GGA-PBE run on TiIrO3 (R3c) finished: formation energy = -1.6 eV per atom
SCAN run on Ta6PbSn (Pm-3) (remark: doubtful: it includes the strain energy of another functional's geometry) finished: formation energy = 0.1 eV per atom
GGA-PBE run on HfMoS4, isolated sheet finished: formation energy = -1.0 eV per atom
LDA run on BiInGa2O6 (#146) (remark: doubtful: it includes the strain energy of another functional's geometry) finished: formation energy = -1.8 eV per atom
GGA-PBE run on ZrMoSi2 (#166) finished: formation energy = -0.3 eV per atom
LDA run on stannite-type Cu2ZnSnS4 finished: formation energy = -0.5 eV per atom; vs observed: Cu2ZnSnS4 (I-4): formation enthalpy -468 kJ/mol (at 298 K, by reaction calorimetry from simple sulphides)
GGA-PBEsol run on InTaS2Se2, isolated sheet (remark: doubtful: it includes the strain energy of another functional's geometry) finished: formation energy = -0.6 eV per atom
LDA run on SnGeSe2 (#123) finished: formation energy = -0.3 eV per atom
PBE+U run on Ba2MnInF9 (#4) finished: formation energy = -3.5 eV per atom
PET-OMat-S+D3(BJ) (machine-learned potential) run on InGaS2 (#187) finished: formation energy = -0.6 eV per atom
GGA-PBE run on BiScO3 (#161) finished: formation energy = -2.3 eV per atom
PET-MAD-S 1.6 (machine-learned potential) run on MgCdSe2 (#160) finished: formation energy = -1.1 eV per atom
PET-OMat-S (machine-learned potential) run on TiHfCN (R3m) finished: formation energy = -1.4 eV per atom
GGA-PBE run on Zr2NbCo (#121) finished: formation energy = -0.1 eV per atom
GGA-PBE run on Pb3Ge7 (Cm) finished: formation energy = 0.2 eV per atom
TPSS run on TiZrO4 (#115) finished: formation energy = -3.2 eV per atom; vs observed: TiZrO4 (orthorhombic alpha-PbO2 type, disordered, Pbcn): formation enthalpy -2015 kJ/mol, or -3.481 eV/atom (powder, 298 K, oxide-melt solution calorimetry with tabulated oxide enthalpies)
MACE-MPA-0 (machine-learned potential) run on InGaAl2PAs3 (#38) finished: formation energy = -0.4 eV per atom
GGA-PBE run on cubic pyrochlore Cd2Nb2O7 finished: formation energy = -2.1 eV per atom
vdW-DF-C09 run on Mo2SbTe3 (#156) (remark: doubtful: it includes the strain energy of another functional's geometry) finished: formation energy = 0.2 eV per atom
PET-OMat-S (machine-learned potential) run on Zn6S3SeTe2 (P3m1) finished: formation energy = -0.6 eV per atom
LDA run on VPtSe4 (#164) (remark: doubtful: it includes the strain energy of another functional's geometry) finished: formation energy = -0.5 eV per atom
GGA-PBE run on BaSrHfZrO6 (#47) (remark: doubtful: it includes the strain energy of another functional's geometry) finished: formation energy = -3.3 eV per atom
PET-MAD-S 1.6 (machine-learned potential) run on In2Ga3AuSb6 (#156) finished: formation energy = -0.1 eV per atom
SevenNet-0 (machine-learned potential) run on Sr2LaTaO6 (#123) finished: formation energy = -2.8 eV per atom